DFT results

ZnPS3 in C2/m, neutral P interstitial, 30-atom cell / PBE+D3(BJ) / theoretical maximum bandgap in the neighbourhood of the Fermi energy: 1.476 eV / theoretical E$_{LUMO}$ − E$_{HOMO}$: 0.000 eV; vs lab value: undoped ZnPS3 (C2/m): band gap 3.3 eV (optical absorption)